Simulation summary

Ni2Ga3 in P-3m1, +1% biaxial strain in the (0001) plane | DFT (PBEsol) | product of resistivity and electron mean free path along the c direction 17.56 10⁻¹⁶ Ω m² | mean in-plane stress σ∥ (positive = tensile) 2.750 GPa
half-Heusler GeNiTi, under 12 GPa | PET-OMat-S (machine-learned potential) | average volume per atom 14.0 Å³ per atom
wurtzite MgO in P63mc, hexagonal | rSCAN | average volume per atom 11.7 Å³ per atom; vs observed: MgO (Fm-3m): volume 9.35 Å³/atom (300 K, diffraction)
RuAl in R-3m | DFT (PBE) | density of states N(E) averaged over approximately EF ± 0.4 eV 0.755 states/eV per atom